[rev-vdW-DF2] hexagonal GeMgSeTe [P-6m2, no. 187]: volume = 34.1 Å³ per atom
[GGA-PBE] SnSi3C4 [P-43m], -0.8% uniaxial strain along [111]: volume = 11.7 Å³ per atom
[PET-MAD-S 1.6 (machine-learned potential)] orthorhombic tridymite (SiO2) [C2221, no. 20], +1% biaxial strain parallel to (001): volume = 15.1 Å³ per atom [observed: unstrained SiO2 (C2221): volume = 15.08 Å³/atom (diffraction)]
[rev-vdW-DF2] trigonal SnPt2Se6 [P-3m1, no. 164]: volume = 22.5 Å³ per atom